Calculated properties

When HfSiC2 (No. 160) (+2.25% axial strain along [0001] at fixed cross-section) is calculated with r2SCAN, the median photon energy hν for optical transitions is 4.793 eV, the elastic strain energy is 7.938 meV atom⁻¹ and the uniaxial stress σ (positive in tension) is 8.596 GPa.
When Ba2SrV2O8 (R-3m) is calculated with evGW0@PBEsol, the theoretical bandgap is 6.74 eV.
We ran PET-OMat-S (machine-learned potential) on V2CrCu (No. 123) and found that its lowest optical-branch frequency at the BZ center (negative for an imaginary mode) is 142.5 cm⁻¹.
When Ca2PtCuAl4 (No. 38) is calculated with r2SCAN, the heat of formation is -0.65 eV atom⁻¹.
When Cu2ZnGeS2Se2 (No. 1) is calculated with r2SCAN, the heat of formation is -0.51 eV atom⁻¹.
When MnFe2PdCo2 (P4mm) is calculated with PBEsol (remark: doubtful: it relaxed to a cell whose proportions differ from the given one's by over 8%), the lowest optical-branch frequency at the BZ center (negative for an imaginary mode) is 98.90 cm⁻¹.
When KSe3 (No. 5) is calculated with HSE06, the theoretical direct gap Eg,dir is 2.227 eV.
When SrHgIn3 (No. 107) (lattice fixed to that of SrCuIn3) is calculated with r2SCAN, the theoretical bandgap is 0.00 eV.
When TaMnCo2 (No. 123) (moments aligned ↑↑↓) is calculated with MS-PBEl, the magnetization M is 0.14 Bohr magnetons per atom.
When NaLuCo4O8 (F-43m) is calculated with CHGNet 0.3.0 (machine-learned potential), the lowest optical-branch frequency at the BZ center (negative for an imaginary mode) is 113.1 cm⁻¹.
We ran MACE-MPA-0 (machine-learned potential) on HfZr2Pt4Bi4 (I-42m) (+2.25% shear strain between [100] and [001]) and found that its elastic strain energy is 1.450 meV atom⁻¹ and its shear stress τ is 0.815 GPa.
We ran SevenNet-l3i5 (machine-learned potential) on MgCdZnSe2S (No. 4) and found that its total energy with respect to the C2-ordered phase is -0.245 meV atom⁻¹.
We ran HSE06 on Ag2Li2TiS4 (No. 121) (uniaxial strain ε = -2% along [001]) and found that its lattice parameter a is 5.958 angstrom, its length of lattice vector c is 10.72 angstrom, its density ρ is 3.539 g cm⁻³, its avg. NN distance rNN is 2.370 angstrom, its shortest Ti nearest-neighbour distance is 2.254 angstrom and its maximum first-shell bond length around titanium is 2.254 angstrom.
When Sc4CGa2 (I4/mmm) (on the lattice of Y4CGa2) is calculated with PBEsol, the Voigt–Reuss–Hill shear modulus is 18.09 GPa, the E_Hill is 39.28 GPa, the elastic modulus C11 is 77.29 GPa, the elastic modulus C12 is -14.82 GPa, the elastic modulus C13 is 3.01 GPa and the elastic modulus C33 is 21.04 GPa.
We ran PET-OMat-S (machine-learned potential) on RuCo3Ni3 (No. 160) (+2.25% biaxial strain parallel to (0001)) and found that its elastic strain energy is 14.91 meV atom⁻¹ and its average in-plane normal stress (+ tensile, − compressive) is 8.915 GPa.
We ran PET-MAD-S 1.6+D3(BJ) (machine-learned potential) on ScSiSe3 (No. 148) and found that its bulk modulus B is 32 GPa.
When Fe5Co6In (Immm) (+0.8% biaxial strain in the (001) plane) is calculated with BEEF-vdW, the magnetization M is 1.95 Bohr magnetons per atom.
We ran HSE06+D3 on GeH4 (I-43m) (remark: doubtful: two programs disagree under rev-vdW-DF2) and found that its CBM effective mass is 1.36 m₀.
When InGa3P2Sb2 (No. 119) is calculated with r2SCAN, the total energy with respect to the Cmm2-ordered phase is 13.43 meV atom⁻¹.
We ran r2SCAN on Ga4Al2NSb5 (No. 6) and found that its mean first-shell distance at the Ga site is 2.380 angstrom.
We ran PBEsol on RuAg2Cu3 (P3m1) and found that its volume is 13.6 Å^3/atom.
We ran PBEsol on Sn6Pb2TeSe7 (No. 139) and found that its heat of formation is -0.43 eV atom⁻¹.
When Pb2PdO3 (No. 71) is calculated with vdW-DF-cx, the D(E) averaged from about 0.2 eV below to about 0.2 eV above EF is 0.145 states/eV per atom.
When MgAl2SnO6 (R3) is calculated with r2SCAN (remark: doubtful), the directional harmonic mean hole mass ⟨1/mh*⟩⁻¹ is 1.808 m₀.
We ran r²SCAN+D3(BJ) on C18H16Cl2N4O2Te2 (P-1) and found that its heat of formation is -0.14 eV atom⁻¹.
When LiMgCu12Al2 (No. 44) is calculated with r2SCAN, the lattice parameter a is 5.166 angstrom, the unit-cell parameter b is 8.452 angstrom, the length of lattice vector c is 8.911 angstrom, the density ρ is 7.236 g cm⁻³, the avg. NN distance rNN is 2.543 angstrom and the shortest Li nearest-neighbour distance is 2.541 angstrom.
When ZrW2AlC2 (P63/mmc) is calculated with PET-OMat-S (machine-learned potential), the elastic modulus C44 is 151.0 GPa, the Poisson's ratio (Voigt–Reuss–Hill average) is 0.275, the polycrystalline longitudinal elastic wave velocity vl is 5.877 km s⁻¹, the polycrystalline transverse sound velocity is 3.272 km s⁻¹ and the Debye temperature from elastic constants is 459.1 K.
We ran PET-OMAD-S (machine-learned potential) on Ti2NbSiGe5 (No. 5) and found that its lowest optical-branch frequency at the BZ center (negative for an imaginary mode) is 96.55 cm⁻¹.
We ran OFR2 on Ca4CdSn2 (No. 166) and found that its D(E) averaged from about 0.2 eV below to about 0.2 eV above EF is 0.167 states/eV per atom.
We ran HSE06 on LaAu7O12 (No. 204) and found that its theoretical bandgap is 0.00 eV.
When CoPt3 (No. 139) is calculated with PBEsol, the volume is 14.0 Å^3/atom. In the lab, CoPt3 (Pm-3m) shows a volume of 14.06 Å³/atom (diffraction).
When Ag2Zn3In3 (R32) is calculated with r2SCAN, the volume is 19.1 Å^3/atom.